TaNb2 in Cmmm by r2SCAN → lattice constant a 4.674 Å, lattice parameter b 14.01 Å, c 3.306 Å
Sc4TiAl3 in P4/mmm by r2SCAN → lattice constant a 4.816 Å, c 6.843 Å
Sr$_2$ZnPBi in Cmc2$_1$ by r2SCAN → lattice constant a 4.438 Å, lattice parameter b 16.46 Å, c 7.998 Å
HfTi$_5$In$_6$ in Immm by r2SCAN → lattice constant a 4.239 Å, lattice parameter b 8.601 Å, c 12.74 Å
Ga2MnWO8 in Cmmm by r2SCAN → lattice constant a 6.316 Å, lattice parameter b 6.634 Å, c 5.831 Å, density ρ 6.881 g/cm^3, mean NN distance 1.901 Å, minimum interatomic distance 1.871 Å
lithium niobite (LiNbO$_2$), manganese incorporated on the lithium sublattice (Mn$_{Li}$), 1 in 8 by r2SCAN → lattice constant a 2.909 Å, c 10.58 Å, mean distance between the dopant and its 6 nearest neighbours 2.143 Å, change in cell volume per atom 1.786 %
CeZn$_2$Al$_2$ in I4/mmm by PBEsol → lattice constant a 4.150 Å, c 10.73 Å, density ρ 5.836 g/cm^3, mean NN distance 2.612 Å, minimum interatomic distance 2.391 Å
RhZnSn in F-43m, Al substituting for Zn, 1 in 8 by r2SCAN → lattice constant a 6.076 Å, mean distance between the dopant and its 4 nearest neighbours 2.593 Å, change in cell volume per atom 0.067 %
YPo in Fm-3m by r2SCAN → lattice constant a 6.336 Å [experimental value: a = 6.251 Å (X-ray diffraction)]
B-Nb2O5 in C2/c, Y substituting for Nb, 1 in 8 by r2SCAN → lattice constant a 12.93 Å, lattice parameter b 4.947 Å, c 5.711 Å, mean distance between the dopant and its 6 nearest neighbours 2.237 Å, change in cell volume per atom 3.976 %
Bi$_4$Sb$_2$S$_2$Te$_7$, cadmium incorporated on the bismuth sublattice (Cd$_{Bi}$) (site 2 of 4) in a sheet, 25% Cd by r2SCAN → lattice constant a 4.197 Å, out-of-plane distance between the outermost atoms 8.120 Å, mean distance between the dopant and its 6 nearest neighbours 3.224 Å, relative change in area per atom -2.088 %
TaV2W3 in P4/mmm, Nb substituting for W (next to 8 V and 6 W), 1 in 12 by r2SCAN → lattice constant a 3.128 Å, c 9.411 Å, mean distance between the dopant and its 14 nearest neighbours 2.877 Å, change in cell volume per atom 0.674 %
AuSb$_2$F$_{12}$ in P-1 by r²SCAN+D3(BJ) → lattice constant a 5.048 Å, lattice parameter b 5.316 Å, c 8.521 Å, density ρ 5.258 g/cm^3, mean NN distance 1.916 Å, Sb–neighbour distance averaged over the 6 closest atoms 1.909 Å [experimental value: a = 5.3, b = 5.438, c = 8.768 Å (on the paper's own axes)]
CaGa$_2$SiN$_4$ in I-42m by HSE06 → lattice constant a 4.894 Å, c 7.809 Å
La$_2$NiN$_2$ in I4/mmm, carbon incorporated on the nitrogen sublattice (C$_{N}$), 1 in 10 by r2SCAN → lattice constant a 3.776 Å, c 12.06 Å, mean shortest interatomic distance from the doping site 1.797 Å, change in cell volume per atom 0.955 %
MoPt$_2$ in Immm by r2SCAN → lattice constant a 2.760 Å, lattice parameter b 3.955 Å, c 8.305 Å, density ρ 17.81 g/cm^3, mean NN distance 2.729 Å, minimum interatomic distance 2.714 Å [experimental value: a = 2.765, b = 3.938, c = 8.296 Å (diffraction, on the paper's own axes)]
ZrSnS2Se2 in C2/m, Sb substituting for Sn, 1 in 6 by r²SCAN+D3(BJ) → lattice constant a 13.76 Å, lattice parameter b 3.718 Å, c 6.586 Å, mean distance between the dopant and its 6 nearest neighbours 2.655 Å, change in cell volume per atom 0.105 %
tetragonal barium titanium oxide, scandium incorporated on the titanium sublattice (Sc$_{Ti}$), 1 in 8 by r2SCAN → lattice constant a 4.000 Å, c 4.106 Å, mean distance between the dopant and its 6 nearest neighbours 2.113 Å, change in cell volume per atom 1.250 %
HfSnS$_2$Te$_2$ in P3m1, chlorine incorporated on the tellurium sublattice (Cl$_{Te}$) (site 4 of 4), 1 in 12 by r²SCAN+D3(BJ) → lattice constant a 3.810 Å, c 25.51 Å, mean distance between the dopant and its 3 nearest neighbours 2.669 Å, change in cell volume per atom -0.715 %
Ba$_2$CdSe$_3$ in Pnma, indium incorporated on the cadmium sublattice (In$_{Cd}$), 1 in 8 by r2SCAN → lattice constant a 9.280 Å, lattice parameter b 4.581 Å, c 18.02 Å, mean distance between the dopant and its 4 nearest neighbours 2.691 Å, change in cell volume per atom 0.645 %
ScHf$_2$N$_3$ in P-3m1, vanadium incorporated on the hafnium sublattice, 1 in 8 by r2SCAN → lattice constant a 3.179 Å, c 7.790 Å, mean distance between the dopant and its 6 nearest neighbours 2.249 Å, change in cell volume per atom -1.252 %
AgAlSiS$_4$ in I-4, tin incorporated on the aluminum sublattice (Sn$_{Al}$), 1 in 5 by r2SCAN → lattice constant a 5.749 Å, c 9.581 Å, mean distance between the dopant and its 4 nearest neighbours 2.596 Å, change in cell volume per atom 2.635 %
TiMnS$_4$ in P2/m, iodine incorporated on the sulfur sublattice (I$_{S}$) (next to 1 Mn and 2 Ti), 1 in 24 by r²SCAN+rVV10 → lattice constant a 5.859 Å, lattice parameter b 3.421 Å, c 6.243 Å, mean distance between the dopant and its 3 nearest neighbours 2.844 Å, change in cell volume per atom 3.519 %
GaAl7As4Sb4 in R3m by PBEsol → lattice constant a 4.179 Å, c 82.05 Å
W3MoS5Te3 in Cm by r²SCAN+D3(BJ) → lattice constant a 27.41 Å, lattice parameter b 3.301 Å, c 5.663 Å
TaIrCo in P63/mmc, Nb substituting for Ta, 16.7% Nb by r2SCAN → lattice constant a 4.232 Å, c 5.333 Å, mean distance between the dopant and its 11 nearest neighbours 2.669 Å, change in cell volume per atom 0.035 %
ZrPd$_2$Si$_2$ in I4/mmm, germanium incorporated on the silicon sublattice (Ge$_{Si}$), 1 in 10 by r2SCAN → lattice constant a 3.940 Å, c 10.25 Å, mean distance between the dopant and its 5 nearest neighbours 2.467 Å, change in cell volume per atom 0.713 %
AuAgSb in F-43m by r2SCAN → lattice constant a 6.485 Å
Fe$_4$CoNi$_{11}$ in P4/mmm by PBEsol → lattice constant a 3.476 Å, c 14.04 Å
Ta$_2$MoZn in P4/mmm, gallium incorporated on the zinc sublattice (Ga$_{Zn}$), 1 in 8 by r2SCAN → lattice constant a 3.278 Å, c 6.082 Å, mean distance between the dopant and its 14 nearest neighbours 2.969 Å, change in cell volume per atom 0.140 %
CaPS$_3$, free-standing 2D crystal by HSE06 → lattice constant a 6.560 Å, out-of-plane distance between the outermost atoms 3.353 Å
BaSr$_3$Sb$_2$O in I4mm, chlorine incorporated on the oxygen sublattice (Cl$_{O}$), 1 in 5 by r2SCAN → lattice constant a 5.093 Å, c 17.80 Å, mean distance between the dopant and its 5 nearest neighbours 2.862 Å, change in cell volume per atom 2.762 %